Calculated properties

Compound; Symmetry; Case; Functional; Theoretical band-gap energy [eV]; experiment
ReSTe; F-43m; -; HSE; 0.59; -
BiSbTe3; R3m; +6.75% shear strain between [11-20] and [1-100]; r2SCAN+D4; 0.00; -
Nb2TaZrN4; P-6m2; under uniaxial strain of +3% in the [0001] direction; r²SCAN; 0.00; -
MoSi2-type Pd2Hf; -; -; GGA-PBE; 0.00; -
Zn4RbAs3; P4/mmm; under uniaxial strain of -1.6% in the [110] direction; HSE; 0.72; unstrained Zn4RbAs3 (P4/mmm): band gap 0.58 eV (polycrystal, Arrhenius fit of intrinsic resistivity above 595 K)
cubic double perovskite MoZnSr2O6; -; -; HSE06@PBE; 4.02; MoZnSr2O6 (I4/m): band gap 2.7 eV (powder, diffuse reflectance)
VZrSe2Te2; Pm; -; DFT-LDA; 0.00; -
AlGa5As6; Pmm2; -; LAK; 1.65; -
K2NiF4-type ZrSr2O4; -; pressurized to 4 GPa; HSE06@PBE; 5.15; -
diamond cubic Si; Fd-3m; -; GGA-PBEsol; 0.47; band gap 1.1 eV (diamond cubic)
Y3InC; Pm-3m; +2.4% biaxial strain in the (110) plane; TASK; 0.00; -
cubic Ba2BiTaO6; Fm-3m; -0.75% uniaxial strain along [001]; HSE06@PBE; 3.83; Ba2BiTaO6 (R-3): band gap 3.2 eV (film, 40 nm, optical absorption)